{"formula": "cesium oxalate (Cs2C2O4)", "sg": "Pbam, #55", "xc": "r²SCAN", "ρ_calc [g/cm3]": 3.92, "E_compound − E_competing phases [meV/atom]": 31, "E_coh [eV/atom]": 5.16}
{"formula": "Bi2O5", "sg": "C2/c, #15", "xc": "r2SCAN+rVV10", "net magnetic moment μ [Bohr magnetons per atom]": 0.0}
{"formula": "Ir6O", "sg": "P-3m1", "case": "(0001) surface, slab: large", "xc": "r²SCAN", "hydrogen adsorption energy calculated with the r²SCAN functional [eV]": -0.57, "energy of adsorption of CH3 (r²SCAN meta-GGA) [eV]": 0.23, "r2SCAN adsorption energy of H relative to that of CH3 [eV]": -0.81}
{"formula": "Sr2PdAu", "sg": "Amm2", "xc": "r²SCAN", "average volume per atom [Å³ per atom]": 28}
{"formula": "Ni3GeV4O16", "sg": "P-1, #2", "xc": "r2SCAN+U", "ΔEf [eV/atom]": -1.9}
{"formula": "delafossite CuGaO2", "sg": "R-3m", "observed": "volume 11.32 Å³/atom (diffraction)", "xc": "HSE", "average volume per atom [Å³ per atom]": 11}
{"formula": "Mg4Te3S", "sg": "Pmm2", "xc": "r2SCAN+rVV10", "ρ_calc [g/cm3]": 3.51, "E_compound − E_competing phases [meV/atom]": 44, "E_coh [eV/atom]": 3.38}
{"formula": "AgVMoO8Te", "sg": "P21/c, #14", "xc": "r²SCAN", "E_compound − E_competing phases [meV/atom]": 39}
{"formula": "kagome-staircase manganese orthovanadate", "observed": "volume 11.99 Å³/atom (diffraction)", "xc": "r2SCAN+U", "average volume per atom [Å³ per atom]": 12}
{"formula": "TcNaO3", "sg": "Pn-3, #201", "xc": "r²SCAN", "bulk modulus [GPa]": 91}
{"formula": "SrCa2O4", "sg": "P4/nmm, #129", "xc": "HSE", "calculated energy gap [eV]": 4.5}
{"formula": "ordered Ba1.5Sr0.5C3", "sg": "P1, #1", "xc": "r2SCAN+rVV10", "bulk modulus [GPa]": 54}
{"formula": "SnRbGeSiP3", "sg": "Cmc21, #36", "xc": "r2SCAN+rVV10", "bulk modulus [GPa]": 32}
{"formula": "V3K2O8", "sg": "P4bm, #100", "case": "ion: Cu, by: interstitial, directions: 1", "xc": "r2SCAN+U (on a learned potential's structures, which DFT didn't relax again where its forces were small, with any size correction from that potential's own relaxations)", "copper interstitial migration energy along the most favorable pathway [eV]": 0.86}
{"formula": "La3KS2F6", "sg": "P4mm, #99", "xc": "r²SCAN", "ρ_calc [g/cm3]": 4.78, "E_compound − E_competing phases [meV/atom]": 48, "E_coh [eV/atom]": 5.68}
{"formula": "Zr2Hf2CsN5", "sg": "R-3m, #166", "xc": "r²SCAN", "average volume per atom [Å³ per atom]": 14}